NH2TeF5 in P21 by r2SCAN+D4 -> cell volume per atom 12.1 A^3/atom; vs measured: volume = 12.69 Å³/atom (160 K, diffraction)
LiZr3Sb5 in P63/mcm by r2SCAN meta-GGA -> ΔH_f -0.54 eV atom⁻¹